DFT results

Task: estimate the DFT-r2SCAN result for PtIrMn2 (I4/mmm).
Answer: net moment 0.00 μB per atom

Task: estimate the r2SCAN+rVV10 result for NiMnO4H2 (P-3m1) (remark: the magnetic order is undecided).
Answer: net moment 0.04 μB per atom

Q: What does r2SCAN+U give for IrNiBa2O6 (P63mc)?
A: The net moment is 0.00 μB per atom.

Q: What does DFT-PBE give for wurtzite MnO?
A: The net moment is 0.00 μB per atom.

Q: What does DFT-r2SCAN give for glaserite-type V2ScK3O8?
A: The net moment is 0.00 μB per atom.

Task: estimate the DFT-r2SCAN result for Sr2CdBr6 (R-3m).
Answer: net moment 0.00 μB per atom

Q: What does DFT-r2SCAN give for SrPb3 (R-3m)?
A: The net moment is 0.00 μB per atom.

Task: estimate the DFT-PBE result for Hf2CoCu (Fm-3m).
Answer: net moment 0.00 μB per atom

Task: estimate the DFT-r2SCAN result for K2Cr5O12 (F-43m).
Answer: net moment 0.00 μB per atom

Task: estimate the DFT-r2SCAN result for VLiI3 (R3c).
Answer: net moment 0.60 μB per atom

Task: estimate the r2SCAN+rVV10 result for AlAgCl5 (C2/m).
Answer: net moment 0.00 μB per atom

Task: estimate the DFT-r2SCAN result for PtPdMnCr (P4mm).
Answer: net moment 0.00 μB per atom

Task: estimate the r2SCAN+U result for trirutile Fe2TeO6.
Answer: net moment 0.00 μB per atom

Q: What does DFT-r2SCAN give for V4BeO5 (Cm)?
A: The net moment is 0.00 μB per atom.

Task: estimate the r2SCAN+rVV10 result for SnLu2Te4 (Pnma).
Answer: net moment 0.00 μB per atom

Task: estimate the DFT-r2SCAN result for ordered Ba0.5Sr0.5CuAs (P-3m1).
Answer: net moment 0.00 μB per atom

Task: estimate the DFT-r2SCAN result for RbInH2 (I41/amd).
Answer: net moment 0.00 μB per atom

Task: estimate the DFT-r2SCAN result for CrMn3AgSe5 (R3m).
Answer: net moment 0.00 μB per atom

Task: estimate the DFT-r2SCAN result for Cd2Al2Te5 (C2).
Answer: net moment 0.00 μB per atom

Task: estimate the DFT-r2SCAN result for Ti2BeB4 (Immm).
Answer: net moment 0.00 μB per atom

Q: What does DFT-r2SCAN give for Cs2Xe6S (Fm-3m)?
A: The net moment is 0.00 μB per atom.

Task: estimate the DFT-r2SCAN result for RhSiB (F-43m).
Answer: net moment 0.00 μB per atom

Task: estimate the DFT-r2SCAN result for K2BaGe4 (R3m).
Answer: net moment 0.00 μB per atom

Task: estimate the DFT-PBE result for MnGdBr (P-3m1).
Answer: net moment 0.00 μB per atom

Q: What does r2SCAN+U give for FeMnSm2O6 (P21/c) (remark: 4f moments left out)?
A: The net moment is 0.00 μB per atom.

Q: What does r2SCAN+rVV10 give for rhombohedral GeSe?
A: The net moment is 0.00 μB per atom.

Task: estimate the DFT-r2SCAN result for Mn2Co2C (P4/mmm).
Answer: net moment 0.85 μB per atom

Task: estimate the DFT-PBE result for spinel MnCr2S4 (Fd-3m).
Answer: net moment 0.14 μB per atom
In experiments on it, the saturation moment per atom is 0.1857 μB (powder, 4.2 K, magnetisation).

Q: What does DFT-r2SCAN give for CsRb2ScTa2O8 (P-3m1)?
A: The net moment is 0.00 μB per atom.

Task: estimate the r2SCAN+rVV10 result for BiLaO2Te (Pnma).
Answer: net moment 0.00 μB per atom

Task: estimate the r2SCAN+U result for FeRbF4 (P-62m).
Answer: net moment 0.00 μB per atom

Task: estimate the r2SCAN+D3 result for SbF3 (R3m).
Answer: net moment 0.00 μB per atom